Q: What does GGA-PBEsol give for Ti2Ru4RhAl3 [No. 99] (biaxially strained by -1.5% in the (110) plane)?
A: The calculated band gap is 0.00 eV.

Q: What does GGA-PBEsol give for YAlSe3 [No. 167]?
A: The density is 5.259 g/cm³, the mean distance to the nearest neighbour is 2.572 Å, the lattice constant a is 7.027 Å, the lattice constant c is 15.63 Å and the shortest distance from Al to another atom is 2.519 Å.

Task: estimate the PBE+D3(BJ) result for In2Ga6Te3Se5 [No. 156] (under 2 GPa pressure).
Answer: hole mass (harmonic mean over directions) 0.106 m_e

Task: estimate the DFT-LDA result for FeRhPdAl [No. 47] (remark: not the ground state).
Answer: density of states within about 0.2 eV of the Fermi level 0.967 states/eV per atom, mean Fermi velocity 2.654 10⁵ m/s, spin polarisation near the Fermi level -62.86 % and largest spin moment on one atom 2.915 μB

Task: estimate the RPBE result for PbC [R-3m].
Answer: density of states within about 0.2 eV of the Fermi level 0.340 states/eV per atom and mean Fermi velocity 7.691 10⁵ m/s

Q: What does DFT-LDA give for Sn2SSe [No. 31] (under 2 GPa pressure)?
A: The calculated band gap is 0.51 eV.

Q: What does r2SCAN+D3(BJ) give for BiTeCl [No. 186] (uniaxially strained by +0.75% along [0001])?
A: The mean transverse strain is -0.122 %.

Task: estimate the r²SCAN result for Sr3Hf2SnO9 [No. 123] (+3.6% shear, axes [110] and [001]).
Answer: hole mass (harmonic mean over directions) 1.365 m_e

Q: What does GGA-PBE give for RuSi2 [Fm-3m]?
A: The density of states within about 0.2 eV of the Fermi level is 0.772 states/eV per atom and the mean Fermi velocity is 5.398 10⁵ m/s.

Q: What does GGA-PBE give for CdZnTe2 [P3m1] (-1% biaxial strain in the (0001) plane)?
A: The volume is 32.1 Å³/atom.

Q: What does PBE0@PBE give for BiTaO4 [No. 88]?
A: The calculated smallest direct gap is 5.487 eV.
In experiments on BiTaO4 (P-1), the band gap is 3.06 eV (powder, UV-vis diffuse reflectance).

Task: estimate the GGA-PBEsol result for InLiO [No. 123] (biaxially strained by +1.5% in the (001) plane) (remark: without LO-TO splitting).
Answer: highest zone-center phonon 363 cm-1

Task: estimate the GGA-PBE result for Hf3NbFe8 [No. 156] (NSP calculation).
Answer: calculated band gap 0.00 eV

Task: estimate the GGA-PBEsol result for MgZnSeTe [No. 25] (biaxially strained by +1% in the (001) plane) (remark: without LO-TO splitting).
Answer: highest zone-center phonon 279 cm-1

Q: What does GGA-PBE give for GaAl2P3 [No. 9]?
A: The volume is 20.9 Å³/atom.

Task: estimate the PBE0 result for wurtzite CuCl [No. 186].
Answer: calculated band gap 2.45 eV
Measurements on CuCl (F-43m) find a band gap of 3.5 eV (direct).